DFT results

Formula  Symmetry  Method  Volume [Å³/atom]  lab value
Na3WO4Cl  P4/nmm  r²SCAN+D4  16  volume 16.83 Å³/atom (293 K, diffraction)
PrFe4P12  Im-3  r²SCAN+rVV10  14  volume 14.03 Å³/atom (diffraction)